Task: estimate the r²SCAN result for MgAuSb (F-43m).
Answer: volume 23 Å³ per atom

Q: What does r²SCAN+rVV10 give for BeAl$_2$Se$_4$ (I-42m)?
A: The formation energy is -1.0 eV per atom.

Q: What does r²SCAN+rVV10 give for the (101) surface plane of ScTiH$_4$ (P4/mmm)?
A: The work function is 3.4 eV.

Task: estimate the r²SCAN+U result for MnNb$_2$O$_6$ (P4$_2$/mnm).
Answer: density 5.27 g/cm³ and energy above competing phases 39 meV/atom
As measured, MnNb2O6 (manganocolumbite, Pbcn) has a density of 5.28 g/cm³.

Task: estimate the r²SCAN+U result for KMnVO4 (R-3).
Answer: calculated least direct gap 2.43 eV

Task: estimate the optB86b-vdW result for Pb8S11 (C2).
Answer: volume 26 Å³ per atom

Q: What does r²SCAN give for SrAgCuSiTe$_4$ (P3$_1$)?
A: The density is 5.35 g/cm³, the energy above competing phases is 43 meV/atom and the cohesive energy is 3.35 eV/atom.

Task: estimate the r²SCAN+rVV10 result for Al3BiS3 (#160).
Answer: formation energy -0.8 eV per atom

Q: What does HSE06+D3 give for Hf$_4$BiN$_2$ (R-3m) (remark: the magnetic order is undecided)?
A: The largest atomic moment is 0.12 μB and the magnetisation is 0.10 T.

Q: What does HSEsol give for AlZn2CsTe4 (#13)?
A: The calculated band gap with spin-orbit coupling is 2.69 eV and the energy above competing phases is 46 meV/atom.

Task: estimate the r²SCAN+rVV10 result for SrY$_3$Te$_4$ (R-3m).
Answer: magnetic moment 0.0 μB per atom

Task: estimate the HSE06 result for parsonsite (Pb$_2$UO$_2$(PO$_4$)$_2$).
Answer: volume 16 Å³ per atom
Measurements on it find a volume of 15.32 Å³/atom (diffraction).

Task: estimate the HSE06 result for PdPtSe2 (R-3m).
Answer: calculated band gap 0.0 eV

Q: What does r²SCAN+rVV10 give for TiSn$_3$O$_5$ (R3)?
A: The volume is 16 Å³ per atom.

Q: What does r²SCAN give for YAlTeO$_6$ (P312)?
A: The bulk modulus is 166 GPa.

Task: estimate the r²SCAN+rVV10 result for SrPb3Se4 (Pm-3m).
Answer: density 7.27 g/cm³, energy above competing phases -2 meV/atom and cohesive energy 3.86 eV/atom

Q: What does r²SCAN give for the (101) surface of CoPt (Pmma)?
A: The surface energy is 2.0 J/m².

Task: estimate the r²SCAN+rVV10 result for Y$_3$Ag$_3$Sb$_4$ (I-43d).
Answer: volume 24 Å³ per atom

Task: estimate the r²SCAN result for Y3InN2 (P63/mmc).
Answer: magnetic moment 0.0 μB per atom

Task: estimate the r²SCAN result for K$_2$MgTiSi$_2$ (P-4m2).
Answer: shear modulus 19 GPa and Young's modulus 47 GPa

Q: What does r²SCAN give for W$_2$OsN (P6$_3$/mmc)?
A: The bulk modulus is 391 GPa.

Q: What does r²SCAN give for ScZrPd$_6$ (P6$_3$/mmc)?
A: The formation energy is -0.9 eV per atom.

Task: estimate the r²SCAN result for Ba$_6$CeO$_8$ (Fm-3m).
Answer: bulk modulus 74 GPa

Task: estimate the r²SCAN+D4 result for Ac2HPO2 (Pbcm).
Answer: density 7.46 g/cm³